At the hybrid DFT (HSE06) level, perovskite GaO<sub>3</sub>Y shows a calculated electronic band gap of 5.75 eV. Experimentally, MgMoO4 (C2/m) has an optical gap of 4.97 eV (the energy at which the edge's Urbach tails converge, from 100 to 500 K, by optical absorption, on a single crystal). According to DD-r²SCANH with spin-orbit coupling, MgMoO<sub>4</sub> (space group P-1, triclinic) has a calculated electronic band gap of 4.79 eV. According to hybrid DFT (HSE06), Bi<sub>5</sub>NaO<sub>18</sub>Ta<sub>4</sub> (space group Cm, monoclinic) has a calculated electronic band gap of 4.10 eV. According to hybrid DFT (HSE06), I<sub>2</sub>S<sub>2</sub>V (space group P-1, triclinic) has a calculated electronic band gap of 1.99 eV. According to DFT (r2SCAN), Co<sub>3</sub>GaMn<sub>2</sub> (space group Cmmm, orthorhombic) has a calculated electronic band gap of 0.00 eV. According to r²SCAN+rVV10, Sr2CaUO6 (space group P21/c) has a calculated electronic band gap of 2.47 eV. At the hybrid DFT (HSE06) level, As<sub>4</sub>HgMgSi<sub>2</sub> (space group I-4, tetragonal) shows a calculated electronic band gap of 1.49 eV. Experiment gives NiO6Sr2W (I4/m) a band gap of 3.17 eV (powder, diffuse reflectance). According to r²SCAN+U, NiO<sub>6</sub>Sr<sub>2</sub>W (space group P2<sub>1</sub>/c, monoclinic) has a calculated electronic band gap of 3.58 eV.